{"compound": "Cu₂TlSe₂", "space_group": "I4/mmm", "system": "(100) in-plane biaxial strain of -1.2%", "experiment": "unstrained Cu2TlSe2 (I4/mmm): a = 3.857, c = 14.041 Å (300 K, powder X-ray diffraction)", "method": "GGA-PBEsol", "cell length c [angstrom]": 13.96, "mass density [g/cm3]": 8.157, "mean nearest-neighbor separation [angstrom]": 2.606, "shortest Tl–neighbor distance in the first coordination shell [angstrom]": 3.309, "longest Tl bond length in the first coordination shell [angstrom]": 3.309, "lattice strain perpendicular to the (100) planes [%]": 1.039}
{"compound": "HfZrSi₂O₈", "space_group": "I4̄m2", "system": "under uniaxial strain of -2.4% in the [100] direction", "method": "GGA-PBEsol", "cell length c [angstrom]": 6.020, "mass density [g/cm3]": 5.899, "mean nearest-neighbor separation [angstrom]": 1.701, "shortest O–neighbor distance in the first coordination shell [angstrom]": 1.627, "longest O bond length in the first coordination shell [angstrom]": 1.630, "⟨ε⊥⟩ [%]": 0.472}
{"compound": "NbN", "space_group": "I41md", "system": "+1% biaxial strain in the (100) plane", "experiment": "unstrained NbN (hexagonal): density 8.43 g/cm³", "method": "GGA-PBE", "cell length c [angstrom]": 10.43, "mass density [g/cm3]": 7.988, "mean nearest-neighbor separation [angstrom]": 2.233, "shortest N–neighbor distance in the first coordination shell [angstrom]": 2.232, "longest N bond length in the first coordination shell [angstrom]": 2.292, "lattice strain perpendicular to the (100) planes [%]": -0.393}
{"compound": "Cu₂PI", "space_group": "P3m1", "method": "PBE+D3(BJ)", "remark": "doubtful", "cell length c [angstrom]": 6.961}
{"compound": "WCoGe", "space_group": "P6̄2m", "system": "(101̄0) in-plane biaxial strain of -3%", "method": "GGA-PBEsol", "cell length c [angstrom]": 3.708, "mass density [g/cm3]": 13.57, "mean nearest-neighbor separation [angstrom]": 2.363, "shortest W–neighbor distance in the first coordination shell [angstrom]": 2.487, "longest W bond length in the first coordination shell [angstrom]": 3.241, "lattice strain perpendicular to the (101̄0) planes [%]": 3.633}
{"compound": "2H ε-gallium monoselenide", "system": "under uniaxial strain of +2.4% in the [112̄0] direction", "experiment": "unstrained GaSe (hexagonal): density 5.03 g/cm³ (300 K); unstrained GaSe (ε, P-6m2): c = 15.919 Å", "method": "PBE+D3(BJ)", "cell length c [angstrom]": 15.74, "mass density [g/cm3]": 4.997, "mean nearest-neighbor separation [angstrom]": 2.460, "shortest Se–neighbor distance in the first coordination shell [angstrom]": 2.475, "longest Se bond length in the first coordination shell [angstrom]": 2.492, "⟨ε⊥⟩ [%]": -0.602}
{"compound": "HfZr2TiO8", "space_group": "I-42m", "system": "+3% uniaxial strain along [100]", "method": "r²SCAN", "cell length c [angstrom]": 10.36, "mass density [g/cm3]": 6.667, "mean nearest-neighbor separation [angstrom]": 1.986, "shortest Zr–neighbor distance in the first coordination shell [angstrom]": 2.058, "longest Zr bond length in the first coordination shell [angstrom]": 2.079, "⟨ε⊥⟩ [%]": -0.715}
{"compound": "TaVN₂", "space_group": "P6̄m2", "system": "(101̄0) in-plane biaxial strain of -2.4%", "method": "GGA-PBE", "cell length c [angstrom]": 5.412, "mass density [g/cm3]": 11.31, "mean nearest-neighbor separation [angstrom]": 2.099, "shortest Ta–neighbor distance in the first coordination shell [angstrom]": 2.175, "longest Ta bond length in the first coordination shell [angstrom]": 2.197, "lattice strain perpendicular to the (101̄0) planes [%]": 1.295}
{"compound": "Nb₄N₅", "space_group": "I4/m", "system": "(100) in-plane biaxial strain of -4.5%", "experiment": "unstrained Nb4N5 (I4/m): a = 6.853, c = 4.27 Å (powder)", "method": "GGA-PBE", "cell length c [angstrom]": 4.098, "mass density [g/cm3]": 7.661, "mean nearest-neighbor separation [angstrom]": 2.049, "shortest N–neighbor distance in the first coordination shell [angstrom]": 2.031, "longest N bond length in the first coordination shell [angstrom]": 2.273, "lattice strain perpendicular to the (100) planes [%]": 3.003}
{"compound": "SnGeSeTe", "space_group": "P4mm", "system": "under uniaxial strain of +1.5% in the [100] direction", "method": "GGA-PBEsol", "cell length c [angstrom]": 6.147, "mass density [g/cm3]": 6.101, "mean nearest-neighbor separation [angstrom]": 2.754, "shortest Te–neighbor distance in the first coordination shell [angstrom]": 2.939, "longest Te bond length in the first coordination shell [angstrom]": 3.122, "⟨ε⊥⟩ [%]": -0.518}
{"compound": "Chevrel-phase LiMo6Se8", "space_group": "R-3", "system": "+3% uniaxial strain along [1-100]", "method": "GGA-PBEsol", "cell length c [angstrom]": 11.28, "mass density [g/cm3]": 6.768, "mean nearest-neighbor separation [angstrom]": 2.523, "⟨ε⊥⟩ [%]": -0.986}
{"compound": "MgZn₅O₆", "space_group": "R3", "system": "(101̄0) in-plane biaxial strain of +3%", "method": "GGA-PBEsol", "cell length c [angstrom]": 16.10, "mass density [g/cm3]": 5.076, "mean nearest-neighbor separation [angstrom]": 1.989, "shortest Mg–neighbor distance in the first coordination shell [angstrom]": 1.983, "longest Mg bond length in the first coordination shell [angstrom]": 2.001, "lattice strain perpendicular to the (101̄0) planes [%]": -3.088}
{"compound": "MgCd₃Cu₂O₆", "space_group": "P3m1", "system": "(0001) in-plane biaxial strain of +1.6%", "method": "r²SCAN", "remark": "doubtful", "cell length c [angstrom]": 14.54}
{"compound": "YMnBi₂", "space_group": "I4/mmm", "system": "(100) in-plane biaxial strain of +1.5%", "method": "GGA-PBE", "cell length c [angstrom]": 21.51, "mass density [g/cm3]": 8.792, "mean nearest-neighbor separation [angstrom]": 3.047, "shortest Mn–neighbor distance in the first coordination shell [angstrom]": 2.891, "longest Mn bond length in the first coordination shell [angstrom]": 3.571, "lattice strain perpendicular to the (100) planes [%]": -1.322}
{"compound": "AuBSi", "space_group": "P6₃/mmc", "method": "GGA-PBEsol", "remark": "doubtful", "cell length c [angstrom]": 7.997}
{"compound": "BaSrHf₂O₆", "space_group": "P4/mmm", "system": "(100) in-plane biaxial strain of +2%", "method": "GGA-PBEsol", "cell length c [angstrom]": 8.414, "mass density [g/cm3]": 7.775, "mean nearest-neighbor separation [angstrom]": 2.242, "shortest Ba–neighbor distance in the first coordination shell [angstrom]": 2.934, "longest Ba bond length in the first coordination shell [angstrom]": 3.008, "lattice strain perpendicular to the (100) planes [%]": -0.854}
{"compound": "In₇Te₁₀", "space_group": "R32", "system": "(112̄0) in-plane biaxial strain of -2.4%", "experiment": "unstrained In7Te10 (R32): a = 14.873, c = 18.91 Å (diffraction)", "method": "GGA-PBEsol", "cell length c [angstrom]": 18.42, "mass density [g/cm3]": 5.904, "mean nearest-neighbor separation [angstrom]": 2.771, "shortest In–neighbor distance in the first coordination shell [angstrom]": 2.732, "longest In bond length in the first coordination shell [angstrom]": 2.867, "lattice strain perpendicular to the (112̄0) planes [%]": 2.069}
{"compound": "omega-phase titanium", "system": "under uniaxial strain of -0.5% in the [112̄0] direction", "experiment": "unstrained Ti (α, hexagonal, P63/mmc): density 4.5 g/cm³; unstrained Ti (ω, P6/mmm): a = 4.625, c = 2.813 Å", "method": "GGA-PBE", "cell length c [angstrom]": 2.834, "mass density [g/cm3]": 4.647, "mean nearest-neighbor separation [angstrom]": 2.701, "shortest Ti–neighbor distance in the first coordination shell [angstrom]": 2.635, "longest Ti bond length in the first coordination shell [angstrom]": 3.004, "⟨ε⊥⟩ [%]": 0.129}
{"compound": "Fe5NiO8", "space_group": "R-3m", "system": "-0.75% biaxial strain in the (10-10) plane", "method": "GGA-PBE", "remark": "not the ground state; doubtful", "cell length c [angstrom]": 14.31, "mass density [g/cm3]": 5.641, "mean nearest-neighbor separation [angstrom]": 1.926, "shortest Fe–neighbor distance in the first coordination shell [angstrom]": 1.900, "longest Fe bond length in the first coordination shell [angstrom]": 1.987, "lattice strain perpendicular to the (101̄0) planes [%]": 0.936}
{"compound": "AgO₄I", "space_group": "I4̄2m", "system": "(001) in-plane biaxial strain of +2.4%", "method": "PBE+D3(BJ)", "remark": "doubtful", "cell length c [angstrom]": 6.997, "mean nearest-neighbor separation [angstrom]": 1.951, "shortest O–neighbor distance in the first coordination shell [angstrom]": 1.842, "longest O bond length in the first coordination shell [angstrom]": 1.842}
{"compound": "AuCuIn", "space_group": "P3m1", "method": "GGA-PBE", "remark": "doubtful", "cell length c [angstrom]": 3.112}
{"compound": "ZrTi₄N₅", "space_group": "I4/m", "system": "under uniaxial strain of +1.2% in the [100] direction", "method": "GGA-PBE", "cell length c [angstrom]": 4.338, "mass density [g/cm3]": 5.718, "mean nearest-neighbor separation [angstrom]": 2.109, "shortest Ti–neighbor distance in the first coordination shell [angstrom]": 2.083, "longest Ti bond length in the first coordination shell [angstrom]": 2.212, "⟨ε⊥⟩ [%]": -0.238}
{"compound": "CaMgNH", "space_group": "I4₁md", "system": "(100) in-plane biaxial strain of +0.75%", "method": "GGA-PBE", "cell length c [angstrom]": 10.20, "mass density [g/cm3]": 2.398, "mean nearest-neighbor separation [angstrom]": 2.224, "shortest Ca–neighbor distance in the first coordination shell [angstrom]": 2.315, "longest Ca bond length in the first coordination shell [angstrom]": 2.705, "lattice strain perpendicular to the (100) planes [%]": -0.334}
{"compound": "InGaAl₂N₄", "space_group": "I4̄", "system": "under uniaxial strain of +2.4% in the [100] direction", "method": "DFT-LDA", "cell length c [angstrom]": 8.900, "mass density [g/cm3]": 5.288, "mean nearest-neighbor separation [angstrom]": 1.921, "shortest In–neighbor distance in the first coordination shell [angstrom]": 2.119, "longest In bond length in the first coordination shell [angstrom]": 2.119, "⟨ε⊥⟩ [%]": -0.849}
{"compound": "Sr₂ZrTiO₆", "space_group": "I4/m", "system": "(110) in-plane biaxial strain of +3%", "method": "GGA-PBE", "cell length c [angstrom]": 8.401, "mass density [g/cm3]": 4.958, "mean nearest-neighbor separation [angstrom]": 2.146, "shortest Zr–neighbor distance in the first coordination shell [angstrom]": 2.079, "longest Zr bond length in the first coordination shell [angstrom]": 2.148, "lattice strain perpendicular to the (110) planes [%]": -1.620}
{"compound": "CuSnO2", "space_group": "P4mm", "method": "PBE+D3(BJ)", "remark": "doubtful", "cell length c [angstrom]": 4.060}
{"compound": "Ag₅FCl₄", "space_group": "I4/mmm", "system": "(100) in-plane biaxial strain of +3%", "method": "GGA-PBEsol", "cell length c [angstrom]": 5.356, "mass density [g/cm3]": 5.599, "mean nearest-neighbor separation [angstrom]": 2.493, "shortest F–neighbor distance in the first coordination shell [angstrom]": 2.376, "longest F bond length in the first coordination shell [angstrom]": 2.678, "lattice strain perpendicular to the (100) planes [%]": -4.242}
{"compound": "Cu₂InGaSe₄", "space_group": "I4̄", "system": "(110) in-plane biaxial strain of +0.75%", "method": "GGA-PBE", "cell length c [angstrom]": 11.66, "mass density [g/cm3]": 5.355, "mean nearest-neighbor separation [angstrom]": 2.478, "shortest Se–neighbor distance in the first coordination shell [angstrom]": 2.445, "longest Se bond length in the first coordination shell [angstrom]": 2.651, "lattice strain perpendicular to the (110) planes [%]": -0.597}
{"compound": "Sr₃TiMoO₇", "space_group": "I4mm", "system": "(100) in-plane biaxial strain of +3%", "method": "GGA-PBE", "cell length c [angstrom]": 21.39, "mass density [g/cm3]": 5.116, "mean nearest-neighbor separation [angstrom]": 2.159, "shortest O–neighbor distance in the first coordination shell [angstrom]": 1.940, "longest O bond length in the first coordination shell [angstrom]": 2.131, "lattice strain perpendicular to the (100) planes [%]": -1.488}
{"compound": "Na₃AsS₄ (sodium tetrathioarsenate)", "space_group": "P4̄2₁c", "system": "(100) in-plane biaxial strain of -2.4%", "experiment": "unstrained Na3AsS4 (P-421c): a = 7.041, c = 7.142 Å (298 K, powder XRD)", "method": "GGA-PBE", "cell length c [angstrom]": 7.036, "mass density [g/cm3]": 2.572, "mean nearest-neighbor separation [angstrom]": 2.454, "shortest As–neighbor distance in the first coordination shell [angstrom]": 2.201, "longest As bond length in the first coordination shell [angstrom]": 2.202, "lattice strain perpendicular to the (100) planes [%]": 1.578}
{"compound": "InGa₂PBi₂", "space_group": "I4̄m2", "system": "under uniaxial strain of +2% in the [100] direction", "method": "GGA-PBEsol", "cell length c [angstrom]": 18.68, "mass density [g/cm3]": 6.615, "mean nearest-neighbor separation [angstrom]": 2.620, "shortest Ga–neighbor distance in the first coordination shell [angstrom]": 2.477, "longest Ga bond length in the first coordination shell [angstrom]": 2.715, "⟨ε⊥⟩ [%]": -0.685}
{"compound": "MoReS₂Se₂", "space_group": "P6̄m2", "system": "under uniaxial strain of -1.5% in the [112̄0] direction", "method": "PBE+D3(BJ)", "cell length c [angstrom]": 12.59, "mass density [g/cm3]": 7.848, "mean nearest-neighbor separation [angstrom]": 2.463, "shortest Mo–neighbor distance in the first coordination shell [angstrom]": 2.395, "longest Mo bond length in the first coordination shell [angstrom]": 2.405, "⟨ε⊥⟩ [%]": 0.306}